{"compound": "tetragonal GeLi2MgS4", "space_group": "I-4", "method": "r2SCAN", "atomic volume [Å³/atom]": 20.8}
{"compound": "cubic PuSn", "space_group": "Fm-3m", "method": "HSE06", "remark": "not the ground state", "atomic volume [Å³/atom]": 32.9}
{"compound": "triclinic C12H12N2Te2", "space_group": "P-1", "system": "ε_[001] = -1.5%, uniaxial", "observed": "unstrained C12H12N2Te2 (P-1): volume = 11.63 Å³/atom (93 K, diffraction)", "method": "PET-OMAD-S+D3(BJ) (machine-learned potential)", "atomic volume [Å³/atom]": 10.5}
{"compound": "trigonal PtS6Se2Zr3", "space_group": "P3m1", "system": "-3% (0001) biaxial strain", "method": "HSE06+D3", "atomic volume [Å³/atom]": 22.2}
{"compound": "Lu3RuGa2Zn3", "space_group": "P-62m", "method": "PET-OMat-S (machine-learned potential)", "atomic volume [Å³/atom]": 19.0}
{"compound": "Pt2NiAgAl6", "space_group": "P3m1", "method": "r2SCAN+rVV10", "atomic volume [Å³/atom]": 15.6}
{"compound": "tetragonal CrPt3", "space_group": "I4/mmm", "observed": "CrPt3 (Pm-3m): volume = 14.52 Å³/atom (diffraction)", "method": "SevenNet-l3i5 (machine-learned potential)", "atomic volume [Å³/atom]": 15.1}
{"compound": "rhombohedral Br2FLa", "space_group": "R3m", "method": "vdW-DF-cx", "atomic volume [Å³/atom]": 26.8}
{"compound": "tetragonal Al2Ge2KNa", "space_group": "P4mm", "method": "PET-OMAD-S (machine-learned potential)", "atomic volume [Å³/atom]": 23.5}
{"compound": "tetragonal AlCoLiNb", "space_group": "P42/mmc", "method": "PET-OMat-S (machine-learned potential)", "atomic volume [Å³/atom]": 13.6}
{"compound": "hexagonal Rh2RuSn3U3", "space_group": "P-6", "system": "+1% (0001) biaxial strain", "method": "MACE-MPA-0 (machine-learned potential)", "atomic volume [Å³/atom]": 21.1}
{"compound": "trigonal Al2BN2Sb", "space_group": "P3m1", "method": "MACE-MPA-0 (machine-learned potential)", "atomic volume [Å³/atom]": 13.2}
{"compound": "tetragonal Al5NbW2", "space_group": "I4/mmm", "method": "optB88-vdW", "atomic volume [Å³/atom]": 16.0}
{"compound": "beta-Ag3O4V", "observed": "Ag3O4V (C2/c): volume = 14.58 Å³/atom (100 K, diffraction)", "method": "r2SCAN+rVV10", "atomic volume [Å³/atom]": 14.9}
{"compound": "Ge5Si4C", "space_group": "Imm2", "system": "at 2.5 GPa", "method": "r2SCAN", "atomic volume [Å³/atom]": 18.7}
{"compound": "rhombohedral O3TiZn", "space_group": "R-3", "system": "ordered R-3 structure with 38% unlike-atom pairs", "method": "HSE06", "atomic volume [Å³/atom]": 10.5}